Within HSE06, NaCu3TiSe4 in Cm is found to have a theoretical band gap Eg of 1.96 eV.

Within HSE06+D3, B1 F7 S1 in P2₁/m is found to have a theoretical band gap Eg of 7.55 eV.

Within r2SCAN+U, Ir1 Nb1 O16 Ti6 in C2/m is found to have a theoretical band gap Eg of 0.97 eV.

Within r2SCAN, Ag1 As4 Ga1 Si2 in I-4 is found to have a theoretical band gap Eg of 0.51 eV.

La2YWO3N3 in P21 was studied in TASK, where its theoretical band gap Eg equals 3.06 eV.

Within r2SCAN, C6 Ta5 Ti1 in C2/m is found to have a theoretical band gap Eg of 0.00 eV.

BiSbS3 in R3m was studied in HSE06, where its theoretical band gap Eg equals 1.04 eV.

Within r2SCANh, Au2 Cd1 S4 Si1 in I-42d is found to have a theoretical band gap Eg of 3.45 eV.

Within r2SCAN+rVV10, rock-salt DySb (remark: 4f levels left out) is found to have a theoretical band gap Eg of 0.00 eV.

Within HSE06, Cu1 Li2 S4 V1 in I-42m is found to have a theoretical band gap Eg of 1.32 eV.

Within r2SCAN, ZrNiBeB in Cmcm is found to have a theoretical band gap Eg of 0.00 eV.

Measurements on GaAlO3 (alloy, R-3c) find a band gap of 6.45 eV (film, XPS energy-loss onset). monoclinic GaAlO₃ was studied in DD-r2SCANH with spin-orbit coupling, where its theoretical band gap Eg equals 6.83 eV.

Within DD-r2SCANH with spin-orbit coupling, O8 Sn3 Zr1 in P2/m is found to have a theoretical band gap Eg of 4.45 eV.

O1 Tl2 in R-3m was studied in HSE06 with spin-orbit coupling, where its theoretical band gap Eg equals 0.84 eV.

perovskite CaNbO₃ was studied in HSE06, where its theoretical band gap Eg equals 0.27 eV.

Within HSE06, As3 Na1 Si2 Sn1 in P6₃ is found to have a theoretical band gap Eg of 0.24 eV.

Be3 P2 in Pmma was studied in HSE06, where its theoretical band gap Eg equals 1.19 eV.

In1 O8 Ta3 in Cm was studied in HSE06, where its theoretical band gap Eg equals 0.71 eV.

Al2 N4 Sn1 Zn1 in P-42m was studied in an optimally tuned hybrid with spin-orbit coupling, where its theoretical band gap Eg equals 3.14 eV.

Within HSE06, As1 Mg2 N3 in Cmc2₁ is found to have a theoretical band gap Eg of 4.16 eV.

Within DD-r2SCANH with spin-orbit coupling, Au1 La1 O2 in R-3m is found to have a theoretical band gap Eg of 4.09 eV.

Al3 N5 Si1 Zn1 in Cm was studied in r2SCAN, where its theoretical band gap Eg equals 2.83 eV.

Experimentally, S2 W1 (P63/mmc) has a band gap of 1.3 eV (approximate). Within DD-r2SCANH with spin-orbit coupling, S2 W1 in P6₃/mmc is found to have a theoretical band gap Eg of 1.24 eV.

zeta-Nb₄C₃ was studied in r2SCAN, where its theoretical band gap Eg equals 0.00 eV.